Simulation summary

cubic aluminium phosphide / GGA-PBE / volume per atom 20.9 Å³/atom
Zn2SeS (P-4m2) / r²SCAN / volume per atom 21.1 Å³/atom
LaTiO3 (I4/mcm) / GGA-PBE / volume per atom 12.4 Å³/atom; vs experiment: LaTiO3 (Pm-3m): volume 12.05 Å³/atom (diffraction)
Li3Te3Tl (Pm-3m, no. 221) / GGA-PBE / volume per atom 31.2 Å³/atom
NbO5Ta (P2/m, no. 10) / PET-OMat-S (machine-learned potential) / volume per atom 14.3 Å³/atom
Zn3CdP8 (C222) / GGA-PBEsol / volume per atom 18.9 Å³/atom
ordered GaP0.4As0.6 (Imm2, no. 44) / PBE+D3(BJ) / volume per atom 22.0 Å³/atom
CdTiO3 (cadmium titanium oxide) (R32, no. 155) / MACE-MPA-0 (machine-learned potential) / volume per atom 12.2 Å³/atom; vs experiment: CdTiO3 (Pna21): volume 11.03 Å³/atom (diffraction)